PBEsol run on rock-salt LaSb (space group Fm-3m), +1.5% biaxial strain in the (001) plane, other dimensions held finished: average vF = 5.931 10⁵ m/s, elastic strain energy = 7.175 meV atom⁻¹, mean in-plane stress σ∥ (positive = tensile) = 2.142 GPa
PBE run on CoAg (space group Pm-3m, #221) (remark: doubtful) finished: average vF = 2.738 10⁵ m/s
PBE run on Ag (space group Fm-3m) finished: average vF = 13.91 10⁵ m/s, G_VRH = 27.66 GPa, E_Hill = 75.41 GPa, c11 = 111.6 GPa, c12 = 81.83 GPa, c44 = 41.83 GPa [expt.: shear modulus = 29 GPa (fcc), Young's modulus = 76 GPa (fcc), C11 = 122 GPa (fcc), C12 = 90.7 GPa (single crystal), C44 = 46.1 GPa (single crystal)]
PBE+D3(BJ) run on SbSe3 (space group P4/mmm, #123) (remark: doubtful) finished: average vF = 10.56 10⁵ m/s
PW91 run on TiS (space group P-6m2, #187) finished: average vF = 2.167 10⁵ m/s
PBEsol run on EuAu2Sn (space group Fm-3m, #225), (110)-plane biaxial strain: +2.4% finished: average vF = 3.143 10⁵ m/s, largest single-site spin moment (m_max) = 6.613 μB, elastic strain energy = 6.616 meV atom⁻¹, mean in-plane stress σ∥ (positive = tensile) = 1.904 GPa
r2SCAN+rVV10 run on Nb2CN (space group P3m1, #156) (remark: doubtful) finished: average vF = 3.545 10⁵ m/s
r2SCAN+rVV10 run on PtTe2 (space group P-3m1), at 4.5 GPa (remark: doubtful) finished: average vF = 5.990 10⁵ m/s
SCAN run on CsCl-type RhMg (remark: doubtful) finished: average vF = 7.570 10⁵ m/s
rev-vdW-DF2 run on ZrN (space group P6_3/mmc, #194), +1% uniaxial strain parallel to [0001] (remark: doubtful) finished: average vF = 4.654 10⁵ m/s
PBEsol run on ZrTiSi2 (space group Cmmm, #65) (remark: doubtful) finished: average vF = 4.067 10⁵ m/s
PBEsol run on TiGe2 (space group P6/mmm) finished: average vF = 5.463 10⁵ m/s, energy per atom referenced to the Immm structure = 200.4 meV atom⁻¹
PBE run on Co2FeAl (space group Fm-3m) finished: average vF = 6.424 10⁵ m/s, largest single-site spin moment (m_max) = 2.742 μB [expt.: CoFe0.5Al0.5 (Pm-3m): ordered moment = 2.68 μB (film, 10 nm, for Fe, 300 K, XMCD sum rules)]
rSCAN run on SnHgS2 (space group P4mm, #99) finished: average vF = 8.491 10⁵ m/s
PBE run on NiAg2 (space group Immm, #71) finished: average vF = 4.779 10⁵ m/s
PBE run on Ti2SeS (space group Pmm2, #25) finished: average vF = 2.096 10⁵ m/s
WC run on CaSn (space group Cmcm, #63), +2% uniaxial strain parallel to [001] (remark: doubtful) finished: average vF = 4.148 10⁵ m/s
PBEsol run on B2 MgAg (space group Pm-3m) (remark: doubtful) finished: average vF = 12.88 10⁵ m/s
rev-vdW-DF2 run on NbN (space group Fm-3m) finished: average vF = 8.621 10⁵ m/s
TPSS run on PdAu (space group R-3m, #166), +3.6% biaxial strain parallel to (10-10), zero out-of-plane strain finished: average vF = 5.071 10⁵ m/s
PBE run on InAlAsN (space group Pmm2), +0.75% biaxial strain in the (001) plane finished: average vF = 7.387 10⁵ m/s, elastic strain energy = 0.716 meV atom⁻¹, mean in-plane stress σ∥ (positive = tensile) = 0.916 GPa
PBE run on L12 AuAg3 (remark: doubtful) finished: average vF = 10.85 10⁵ m/s
PBEsol run on Ni3Si (space group Pm-3m, #221) finished: average vF = 1.681 10⁵ m/s, G_VRH = 119.0 GPa, E_Hill = 308.0 GPa, c11 = 363.2 GPa, c12 = 191.8 GPa, c44 = 148.3 GPa [expt.: Young's modulus = 139.3 GPa]
SCAN run on HfMoN2 (space group P-3m1, #164), uniaxial ε_[1-100] = +2.25%, ε⊥ = 0 (remark: doubtful) finished: average vF = 3.417 10⁵ m/s
PBEsol run on NbVN2 (space group P3m1, #156) finished: average vF = 2.608 10⁵ m/s
LDA run on L12 TiPt3 (space group Pm-3m, #221) finished: average vF = 2.612 10⁵ m/s
r2SCAN+rVV10 run on GdYO2 (space group R3m, #160), (0001)-plane biaxial strain: +2% finished: average vF = 1.914 10⁵ m/s, largest single-site spin moment (m_max) = 6.896 μB
r²SCAN run on NiCoO2 (space group R-3m, #166), fixed PtCoO2 cell finished: average vF = 1.437 10⁵ m/s, largest single-site spin moment (m_max) = 2.539 μB
PBEsol run on InSbPAs (space group Pmm2, #25), (010)-plane biaxial strain: +0.75% (remark: doubtful) finished: average vF = 6.362 10⁵ m/s
PBEsol run on TiMoN2 (space group P-3m1, #164), under an applied pressure of 10 GPa (remark: doubtful) finished: average vF = 3.620 10⁵ m/s
PBE+D3(BJ) run on In2SbAs (space group P4mm) finished: average vF = 5.538 10⁵ m/s
PBE run on Mn2STe (space group P3m1), at 1.5 GPa finished: average vF = 1.549 10⁵ m/s, largest single-site spin moment (m_max) = 4.326 μB